Calculated properties

compound	symmetry	functional	result	observed
K3CePa2O9	P-3m1	r²SCAN	enthalpy of formation -3.09 eV/atom	-
Cs2CeSnSe4	P2/m	r²SCAN+rVV10 shifted to the HSE06 gap	refractive index at 589 nm for light polarized almost perpendicular to the bc plane 2.61; principal index of refraction at λ = 589 nm with vibration direction 8° from c 2.70; index of refraction along b at a wavelength of 589 nm 3.11	-
Tl3Bi(AsO4)2	P-3m1	r²SCAN shifted to the HSE06 gap	direct absorption edge (α = 1 μm⁻¹) 4.07 eV; calculated absorption onset relative to the band gap 0.31 eV; direct absorption edge (α = 10 μm⁻¹) 4.21 eV; direct optical absorption coefficient α at λ = 589 nm 0.00 per μm; maximum theoretical PV efficiency for a 0.5-micrometer-thick absorber (direct absorption only) 0.0 %	-
Cs3FeS3	Cmce	r²SCAN+rVV10 shifted to the HSE06 gap	index of refraction for a-polarized light (589 nm) 2.21; index of refraction along b at a wavelength of 589 nm 2.08; refractive index n in the crystallographic c direction at λ = 589 nm 2.13	-
C12H14BrCuN2	P-1	HSE	calculated minimum direct energy gap 2.95 eV; calculated energy gap including spin-orbit interaction 2.93 eV	-
Sc6P5Se	C2/m	r²SCAN	Sc 3d electron count per atom (filled states) 1.8; occupied Sc 3d band centre relative to E_F -3.18 eV; P 3p electron count per atom (filled states) 4.1; occupied P 3p band centre relative to E_F -3.10 eV; Se 4p electron count per atom (filled states) 4.7; occupied Se 4p band centre relative to E_F -4.48 eV	-
La6YAl2	C2/m	r²SCAN	ω_p 2.00 eV; RMS Fermi velocity 2.52 ×10⁵ m/s; figure of merit ρ_0λ 34.0 ×10⁻¹⁶ Ω m²; minimum plasma energy ħω_p 1.20 eV; maximum plasma frequency 2.78 eV; resistivity–mean free path product along the best axis 19.1 ×10⁻¹⁶ Ω m²	-
Hf3Zr2In	Cmmm	r²SCAN	shortest Hf–In bond length 3.13 Å; shortest Hf–Zr bond length 3.13 Å	-
BaCu2BS4	I-42m	r²SCAN	Cu magnetic moment 0.14 μB; S magnetic moment 0.04 μB	-
Pd6PtSn12	R-3	r²SCAN	volume per atom 23.6 Å^3/atom	-
IGZO	Cmcm	HSE	calculated minimum direct energy gap 2.82 eV; calculated energy gap including spin-orbit interaction 2.74 eV	ZnInGaO4 (R-3m): band gap 3.5 eV (single crystal), band gap 3.27 eV (powder, optical gap)
TlGaP2S7	C2	r²SCAN	enthalpy of formation -0.43 eV/atom	-
Cs3ZnSn4	Pmmn	r²SCAN	shortest Zn–Sn bond length 2.72 Å; shortest Cs–Sn bond length 3.82 Å	-
Ca4AgAu3	I4/mmm	r²SCAN	enthalpy of formation -0.68 eV/atom	-
TiRh4	I4/m	r²SCAN	enthalpy of formation -0.47 eV/atom	-
BaPdZn2Ga	P4/mmm	r²SCAN	(ρλ)_max (worst transport axis) 20.9 ×10⁻¹⁶ Ω m²; degree of transport spin polarisation 2 %	-